DFT results

CsHf$_2$Te$_3$ (P-6m2) by DFT-r2SCAN -> atomic volume 32.6 Å³ per atom
CaCd(AsO4)(OH) (C2/c) by DFT-r2SCAN -> atomic volume 13.5 Å³ per atom
Al$_8$NbMo$_3$N$_{16}$H$_8$ (P6$_3$/mmc) by DFT-r2SCAN -> atomic volume 9.6 Å³ per atom
CsBaCaH3S (P4/nmm) by HSEsol -> atomic volume 22.8 Å³ per atom
Ti2Ir2SnTe (I-42d) by DFT-r2SCAN -> atomic volume 19.4 Å³ per atom
SrBS$_2$ (C2/m) by DFT-r2SCAN -> atomic volume 22.9 Å³ per atom
MgBeTe$_2$ (Pna2$_1$) by DFT-HSE06 -> atomic volume 27.6 Å³ per atom
Al$_4$Si$_3$O$_{12}$ (P-1) by DFT-r2SCAN -> atomic volume 9.2 Å³ per atom
GeSi2N4 (P63/m) by DFT-r2SCAN -> atomic volume 11.0 Å³ per atom
PbCrO$_4$ (lead chromate) (I4$_1$/a) by r²SCAN+U -> atomic volume 14.0 Å³ per atom; vs experimental value: PbCrO4 (P21/c): volume 14.67 Å³/atom (diffraction)
ZnDyCsSe3 (Cmcm) by r²SCAN+rVV10 -> atomic volume 29.5 Å³ per atom; vs experimental value: volume 29.59 Å³/atom (153 K, diffraction)
La7Sc (Cmmm) by DFT-r2SCAN -> atomic volume 36.1 Å³ per atom
Hg2Cd3TeS4 (I-4m2) by r²SCAN+rVV10 -> atomic volume 26.9 Å³ per atom
La$_8$PdTa$_7$O$_{31}$F (P1) by r²SCANh -> atomic volume 13.6 Å³ per atom
Sr23Si8XeO40 (P4) by DFT-r2SCAN -> atomic volume 14.4 Å³ per atom
Mn$_3$AlC (Cmcm) by DFT-r2SCAN -> atomic volume 11.8 Å³ per atom
Na2Sr3NdCuZn4Si5 (R3m) by r²SCAN+rVV10 -> atomic volume 22.2 Å³ per atom
CsTi$_6$Ru$_8$Os$_8$Al$_8$As$_2$ (P4/mmm) by DFT-r2SCAN -> atomic volume 15.7 Å³ per atom
BaGa$_2$Se$_3$S (Ama2) by DFT-r2SCAN -> atomic volume 28.6 Å³ per atom
CuAu-I In$_{0.5}$Al$_{0.5}$As by DFT-r2SCAN -> atomic volume 25.5 Å³ per atom
Ca$_3$HgO$_2$(O$_2$)$_2$ (C2) by DFT-r2SCAN -> atomic volume 14.7 Å³ per atom
Li$_2$VF$_6$ (C2/m) by r²SCAN+rVV10 -> atomic volume 10.5 Å³ per atom
InSbO$_4$ (indium antimonate) (P4/m) by DFT-PBEsol -> atomic volume 15.4 Å³ per atom
Pd$_3$S$_8$ (R-3) by DFT-r2SCAN -> atomic volume 18.3 Å³ per atom